Simulation summary

[r2SCAN+D3(BJ)] YHgNS in R-3m: average electron effective mass = 0.18 m_e
[r2SCAN+rVV10] SnGe3O4 in Pm: ρ = 5.159 g cm⁻³, mean NN distance = 1.934 Å, a-axis lattice constant = 4.593 Å, b lattice parameter = 3.081 Å, c-axis length = 9.112 Å, cell angle beta (conventional cell) = 90.76 deg
[DFT-LDA] InBi in F-43m: mean atomic volume = 36 Å³/atom; vs experiment: InBi (P4/nmm): volume = 29.88 Å³/atom (diffraction)
[rigid-ion Morse (force field)] Sr2CaO3 in P-3m1, +0.5% (0001) biaxial strain: mean atomic volume = 16 Å³/atom
[r²SCAN] Li3P in Pm-3n: mean atomic volume = 13 Å³/atom; vs experiment: Li3P (P63/mmc): volume = 14.63 Å³/atom (167 K, diffraction)
[GLLB-SC] CdZn5S4Se2 in P3m1, at 0.5 gigapascals: theoretical min. direct gap = 2.559 eV
[DFT-LDA] NiCo2SiGe in P-6m2, at 12 gigapascals: D(E) averaged from about 0.2 eV below to about 0.2 eV above E_F = 0.795 states/eV per atom
[r²SCAN] Sc3RuAg2 in P4/mmm, +2% axial strain in the [001] direction: mean atomic volume = 19 Å³/atom
[PET-OMat-S (machine-learned potential)] Be2PbSiP4 in I-4 (remark: without LO-TO splitting): top zone-centre optical mode = 598 1/cm
[GGA-PBEsol] CsGaBr3 in P-1: static relative permittivity = 6
[PET-OMat-S (machine-learned potential)] Ca3Fe2PbO9 in P-3m1 (remark: doubtful: it relaxed to a cell whose proportions differ from the given one's by over 8%; without LO-TO splitting): top zone-centre optical mode = 683 1/cm
[HISS] TiN in P-62m, in the TiO lattice: D(E) averaged from about 0.2 eV below to about 0.2 eV above E_F = 0.257 states/eV per atom